NaYO2 (R-3m): calculated and measured properties

Lattice constant c: calculated: HSE 16.57 Å; GGA-PBE 16.73 Å; GGA-PBEsol 16.51 Å | expt.: 16.601 Å (powder XRD)
Lattice constant a: calculated: GGA-PBE 3.42 Å; GGA-PBEsol 3.387 Å; HSE 3.397 Å | expt.: 3.405 Å (powder XRD)